* Al1 Ga1 In1 N3 (space group Cmc2₁), at 2.5 gigapascals: PBEsol calculated E_g^dir 1.453 eV
* orthorhombic HgO: PBE+D3(BJ) average volume per atom 17 Å^3/atom; vs experiment: volume = 16.07 Å³/atom (diffraction)
* Cd2ZnSe3 (space group I4/mmm): rev-vdW-DF2 average volume per atom 22 Å^3/atom
* Cd5Se2Te3 (space group Cm): r2SCAN+D4 effective mass of electrons 0.09 m₀
* α-GeTe, -1.6% biaxial strain parallel to (0001): PBEsol strain perpendicular to the (0001) plane 1.504 %
* Ni3Cu3Sn2 (space group Pmm2): PBE DOS near E_F (about ±0.2 eV) 0.571 states/eV per atom
* Ge3 O8 Si1 (space group C2), +3% [100] uniaxial strain, lateral dimensions fixed: PBE mean nearest-neighbour distance 1.709 Å, shortest bond length from O to its first coordination sphere 1.635 Å, distance from oxygen to the furthest atom in its first coordination sphere 1.770 Å
* Ga1 In1 O4 Zn1 (space group R3m), ε_[11̄00] = -0.75%, uniaxial: PBE lattice constant a 3.344 Å, unit-cell parameter c 26.21 Å, crystallographic density D_x 6.129 g/cm3, mean nearest-neighbour distance 2.009 Å, shortest bond length from Zn to its first coordination sphere 2.000 Å, distance from zinc to the furthest atom in its first coordination sphere 2.022 Å; vs experiment: Ga1 In1 O4 Zn1 (amorphous): density = 5.9 g/cm³ (film, X-ray reflectivity)